Calculated properties

* Cu₂ScAlO₄ (C2/m), uniaxially strained by -0.5% along [010]: PBE (remark: doubtful) harmonic mean of the directional hole effective masses 1.226 m_e
* RbAlPBr (Cc), +1.5% (100) biaxial strain, out-of-plane dimension fixed: PBE+D3(BJ) harmonic mean of the directional hole effective masses 2.169 m_e, total energy per atom referenced to zero strain 1.668 meV per atom, ⟨σ∥⟩ (tension positive) 0.594 GPa
* ScInN₂ (P4/mmm), uniaxial strain ∥ [001]: +1.5%, transverse dimensions constant: PBEsol harmonic mean of the directional hole effective masses 0.504 m_e, total energy per atom referenced to zero strain 2.237 meV per atom, longitudinal stress in uniaxial tension (+) or compression (−) 4.248 GPa
* Li2TaNbO6 (P4/m): PBEsol harmonic mean of the directional hole effective masses 1.776 m_e
* rhombohedral LaAlO3 (R-3c): mBJ harmonic mean of the directional hole effective masses 1.769 m_e
* lithiophilite (lithium manganese phosphate): PBEsol (remark: not the ground state) harmonic mean of the directional hole effective masses 3.074 m_e, largest atomic spin magnetic moment 4.502 Bohr magnetons; vs experimental value: ordered moment 4.29 μB (for Mn)
* Cd₄PTe₂Br (Pmm2), uniaxially strained by +0.8% along [100]: PW91 harmonic mean of the directional hole effective masses 0.348 m_e, total energy per atom referenced to zero strain 0.255 meV per atom, longitudinal stress in uniaxial tension (+) or compression (−) 0.306 GPa
* FeAsS (iron arsenic sulfide) (P2₁/c), biaxial ε∥ = -4.5%, (100) plane: r2SCAN (remark: doubtful) harmonic mean of the directional hole effective masses 1.637 m_e
* Al₅B₂As₇ (R3m): r2SCAN harmonic mean of the directional hole effective masses 0.217 m_e
* Ga4Al2P5As (Pmm2), -1.5% uniaxial strain along [010], other dimensions held: PBEsol harmonic mean of the directional hole effective masses 0.237 m_e, total energy per atom referenced to zero strain 2.334 meV per atom, longitudinal stress in uniaxial tension (+) or compression (−) -2.447 GPa
* LaLuAl₂O₆ (P-3m1), biaxial ε∥ = +2.25%, (11-20) plane: PBE harmonic mean of the directional hole effective masses 1.893 m_e, total energy per atom referenced to zero strain 8.029 meV per atom, ⟨σ∥⟩ (tension positive) 4.634 GPa
* ThZr2O6 (C2/m): r2SCAN (remark: doubtful) harmonic mean of the directional hole effective masses 1.285 m_e
* Zn2HfSiO6 (R3): vdW-DF harmonic mean of the directional hole effective masses 1.447 m_e
* Mg₄S₂SeTe (P3m1): PBEsol harmonic mean of the directional hole effective masses 0.458 m_e
* SrLaInO₄ (I4mm): PBE harmonic mean of the directional hole effective masses 0.756 m_e
* WGePbO6 (P2), at 1 GPa: PBEsol harmonic mean of the directional hole effective masses 2.446 m_e